First-principles data

InGaAlP3 [Imm2], +2% biaxial strain in the (001) plane / PBE (remark: doubtful) / average electronic part of the relative permittivity 10.22 / mean long-wavelength refractive index 3.196
monoclinic PbTiTa2Se8 [Cm], biaxially strained by +1.6% in the (001) plane / PBEsol / V/N 27.0 A^3/atom
molybdenum disulfide, 2D form, +1.5% uniaxial strain along the shortest lattice vector / PBEsol / wavenumber of the lowest-lying optical phonon at the Brillouin zone centre (negative if imaginary) 283.5 1/cm
trigonal Ga8As7P [P3m1] / PET-MAD-S 1.6+D3(BJ) (machine-learned potential) / wavenumber of the lowest-lying optical phonon at the Brillouin zone centre (negative if imaginary) 30.48 1/cm
CaF2-type cobalt disilicide, P = 15 GPa / r²SCAN / electronic density of states near the Fermi level (within about 0.2 eV) 0.299 states/eV per atom / ⟨vF⟩ 8.240 10⁵ m/s / melting temperature 2084 K; vs lab value: CoSi2 (Fm-3m) at ambient pressure: melting point = 1599 K
orthorhombic Cr2OSI2 [Pmm2] / r2SCAN+rVV10 / unit-cell edge length a 3.557 angstrom / lattice parameter b 4.418 angstrom / unit-cell parameter c 8.858 angstrom / crystallographic density Dx 4.842 g/cm^3 / average nearest-neighbour interatomic distance 2.366 angstrom
monoclinic GeSiN2O [Cc], -2% [010] uniaxial strain / PBEsol / first-shell Ge bond distance (max.) 1.827 angstrom / mean strain normal to the load axis 0.249 %
InSbS3, 2D form / PBEsol / ionization potential 6.02 eV
orthorhombic CsFeTiO4 [Imm2] / r²SCAN / magnetic moment 0.00 μB/atom
rhombohedral CaAg4Sb2 [R-3m] / MACE-MPA-0 (machine-learned potential) / V/N 22.8 A^3/atom
cubic RuPtAgAl [F-43m] / AM05 / electronic density of states near the Fermi level (within about 0.2 eV) 0.923 states/eV per atom / ⟨vF⟩ 3.334 10⁵ m/s
rhombohedral In4S3Se3 [R32], biaxially strained by -1.2% in the (10-10) plane / PBE / unit-cell parameter c 18.18 angstrom / crystallographic density Dx 5.362 g/cm^3 / average nearest-neighbour interatomic distance 2.646 angstrom / shortest Se–neighbor distance in the first coordination shell 2.677 angstrom / first-shell Se bond distance (max.) 2.866 angstrom / out-of-plane strain normal to (10-10) 1.295 %
2H-AgNiO2 [P63/mmc] / AM05 / DOS(EF) 0.691 states/eV per atom / spin polarization P close to the Fermi level 51.51 % / maximum spin magnetic moment on a single atom 0.405 μ_B; vs lab value: AgNiO2 (2H hexagonal, charge-ordered sqrt3 x sqrt3 cell, P6322): ordered moment = 1.522 μB (for Ni, 4 K, neutron powder diffraction)
monoclinic CaMgZn4As4 [P2/m], under +2.25% shear between [100] and [010] / HSE06@PBE / calculated direct band gap 0.907 eV
IrCoNiAl [F-43m] / WC / V/N 12.1 A^3/atom
CuAu-ordered Ga2AsP [P-4m2], -4.5% biaxial strain parallel to (001), zero out-of-plane strain / PET-OMat-S+D3(BJ) (machine-learned potential) / energy difference ΔE with respect to the unstrained lattice 50.67 meV per atom / direction-averaged in-plane stress σip (positive for tension) -9.316 GPa
rhombohedral InGaS3 [R-3], -1.5% [0001] uniaxial strain / PBE / calculated electronic band gap 0.31 eV; vs lab value: unstrained InGaS3 (P61): band gap = 2.73 eV (imaging spectroscopic ellipsometry)
InSc2GaN4 [I-4m2] / PBE / calculated electronic band gap 1.55 eV
MgZn2O3 [P3m1], -3% biaxial strain in the (0001) plane / rigid-ion Morse (force field) / V/N 11.5 A^3/atom
tetragonal MnFeNi6 [P4/mmm], +2.4% biaxial strain parallel to (110), zero out-of-plane strain / PBEsol / electronic density of states near the Fermi level (within about 0.2 eV) 0.757 states/eV per atom / spin polarization P close to the Fermi level -43.59 % / maximum spin magnetic moment on a single atom 3.478 μ_B
ZrTiSn2S8, 2D form, both in-plane lattice constants changed by +1.5% / PBE / ionization potential 6.59 eV
Ag4InBi [P-6m2] / r²SCAN / crystallographic density Dx 9.925 g/cm^3 / average nearest-neighbour interatomic distance 2.838 angstrom / unit-cell edge length a 4.912 angstrom / unit-cell parameter c 6.047 angstrom / mean radius of the first coordination shell around the silver site 3.139 angstrom
rhombohedral Zr3Mo3GaSn [R3], P = 3 GPa / SevenNet-l3i5 (machine-learned potential) / V/N 18.1 A^3/atom
orthorhombic HfPdSi [Pnma], P = 10 GPa / PBEsol / calculated electronic band gap 0.00 eV